Calculated properties

According to r²SCAN+rVV10, MgCd2ZnSe4 (space group I-42m) has a formation energy of -0.9 eV per atom. According to r2SCAN meta-GGA, CrNa6F12 (space group P-1, triclinic) has a shear modulus of 11 GPa and a Young's modulus of 29 GPa. At the r²SCANh level, AlCdSbTe (space group R3m, rhombohedral) shows a static dielectric constant of 11. According to r2SCAN meta-GGA, WNb2Si2 (space group P4/mbm, tetragonal) has a shear modulus of 134 GPa and a Young's modulus of 336 GPa. According to rev-vdW-DF2, Cs2SrC2O6 (space group R-3m, rhombohedral) has a density of 4.17 g/cm³ and an energy above competing phases of 10 meV/atom. According to r²SCANh, of the electrons alone, at long wavelengths, GaInO3 II has a birefringence of 0.026 and a refractive index of 1.968. According to Boltzmann equation in r²SCAN+rVV10, AgY5Te4 (space group I4/m, tetragonal) (temperature: 300) (remark: without scattering by electrons; metallic, and in good metals electrons carry most of the heat; the lattice part leaves out scattering by electrons, so may be too high) has a mean lattice thermal conductivity at 300 K by the Boltzmann equation in r2SCAN of 14.48 W/(m K), a lattice thermal conductivity in its worst direction at 300 K by the Boltzmann equation in r2SCAN of 12.96 W/(m K) and a ratio of the best direction's lattice thermal conductivity to the worst's at 300 K by the Boltzmann equation in r2SCAN of 1.35. According to r2SCAN meta-GGA, TiSc2N3 (space group I4/mmm, tetragonal) has a bulk modulus of 235 GPa. According to r2SCAN meta-GGA, Zr2BS MAX phase has a resistivity at 300 K of 28 μΩ cm. At the r2SCAN meta-GGA level, Ca5Sb2Te2 (space group Cmce, orthorhombic) shows a formation energy of -1.5 eV per atom. At the HSE06 hybrid DFT level, Ta2MnBa3O9 (space group P-3m1, trigonal) shows a calculated band gap of 3.5 eV. According to r²SCAN+rVV10, GaAsF6(2-1-13) surface (space group R-3, rhombohedral) has a surface energy of 0.0 J/m². At the r2SCAN meta-GGA level, PtLa2Si2 (space group C2/m, monoclinic) shows a states at Fermi level of 0.592 per eV per atom. At the the Boltzmann equation for a metal (on r²SCAN's electron-phonon coupling, with PBEsol's spin-orbit correction) level, Ca2YAu3 (space group Cmmm) shows a mean free path of electrons at 300 K in r2SCAN, with any correction for spin-orbit coupling of 7.5 nm, a phonon-limited resistivity at 300 K of 20.79 μΩ cm, a resistivity at 300 K of a square wire 8 nm wide in r2SCAN, with any correction for spin-orbit coupling of 23.7 μΩ cm, a Drude lifetime of the electrons at 300 K in r2SCAN, with any correction for spin-orbit coupling of 10.1 fs, a ratio of the highest to the lowest resistivity by direction in r2SCAN, with any correction for spin-orbit coupling of 2.13 and a phonon-limited resistivity at 300 K along the best direction in r2SCAN, with any correction for spin-orbit coupling of 15.92 μΩ cm. At the r2SCAN meta-GGA level, Zr6CI12 (space group R-3) shows a volume of 34 Å³ per atom. According to r2SCAN meta-GGA, corundum-type In2O3 (space group R-3c, rhombohedral) has a volume of 13 Å³ per atom. As measured, it has a volume of 12.61 Å³/atom (diffraction). At the HSE06+D3 level, CdCrO4 (space group Cmcm) shows a calculated least direct gap of 3.68 eV, a density of 4.51 g/cm³ and an energy above competing phases of -5 meV/atom. Measurements on CdCrO4 (Cmcm) find a density of 4.5 g/cm³ (orthorhombic, 298 K). At the r²SCAN with independent particles and HSE06's gap, at long wavelengths level, Th3N4 (space group R-3m, rhombohedral) shows a long-wave birefringence by independent particles of 0.085 and a long-wave refractive index by independent particles of 2.72. At the r2SCAN meta-GGA level, zircon-type DyAsO4 shows a shear modulus of 62 GPa and a Young's modulus of 162 GPa. According to r²SCAN's bands fitted to HSE06's (with spin-orbit coupling), MgZnS2 (space group Pna21) (temperature: 900, bands: hse06, carriers: holes, doping: 19) has a band gap of the bands used, in HSE06 with spin-orbit coupling of 4.05 eV. At the r²SCAN+rVV10 level, chalcopyrite ZnGeAs2 (space group I-42d) shows a largest acousto-optic figure of merit for longitudinal sound of 102.07 10⁻¹⁵ s³/kg, a largest Brillouin figure n⁷p²/ρv of 3603.2 10⁻⁹ m² s/kg, a change of the mean refractive index with pressure of -32.93 10⁻³ per GPa and a largest stress-optic coefficient of 20.9 per TPa. At the r2SCAN meta-GGA level, Ga7Cu2Ru (space group P4/mnc, tetragonal) shows a formation energy of -0.2 eV per atom. According to r2SCAN meta-GGA, Sc2N (space group R-3m, rhombohedral) has a density of 3.61 g/cm³, an energy above competing phases of 49 meV/atom, a cohesive energy of 5.69 eV/atom and a states at Fermi level of 0.74 per eV per atom. At the Boltzmann equation in r²SCAN level, RbNaO (space group P4/nmm) shows a share of the lattice thermal conductivity that is tunnelling between modes at 300 K by the Boltzmann equation in r2SCAN of 11.47 %, a ratio of the lattice thermal conductivity in r2SCAN with dispersion forces at 300 K in the best direction to that in the worst of 2.13, a lattice thermal conductivity in r2SCAN with dispersion forces at 300 K in the worst direction of 1.12 W/(m K), a mean width of the phonons, as a share of their frequency, in r2SCAN with dispersion forces at 300 K of 4.8 % and a mean lattice thermal conductivity in r2SCAN (with dispersion forces for layers and chains) at 300 K of 1.97 W/(m K). According to r2SCAN meta-GGA, Ti2Y2LiO5S2 (space group Immm, orthorhombic) has a density of 4.21 g/cm³, an energy above competing phases of 46 meV/atom, a cohesive energy of 6.29 eV/atom and a states at Fermi level of 0.15 per eV per atom. At the HSE06, with r²SCAN's spin-orbit correction level, LuYO4 (space group Cm, monoclinic) shows a calculated band gap in the photodiode of 5.80 eV. According to r2SCAN meta-GGA, the (130) surface of LiBaYTe3 (space group Cmcm) has a surface energy of 0.4 J/m². According to r²SCANh, double perovskite TaAlCa2O6 has a volume of 11 Å³ per atom. At the r2SCAN meta-GGA level, the (110) surface of Sc3TlB (space group Pm-3m) shows a work function of 2.9 eV. According to r2SCAN meta-GGA, Co5Mn6Ge(11-20) surface (space group P3m1, trigonal) has a work function of 4.4 eV. According to Meep, on r²SCAN, IrMo5V6 (space group Immm, orthorhombic) has a contrast of the mask's dense lines of 90.8 % and a mask's difference in best focus between two pitches of 14.3 nm. According to HSE06 hybrid DFT, Mn2CdCl6 (space group P-31m, trigonal) (remark: without spin-orbit coupling) has a least vertical distance from the electrons' band to the next, near its edge, in HSE06, up to 5 eV of 0.47 eV and a mean electron mass within the layers in HSE06 of 0.499 mₑ.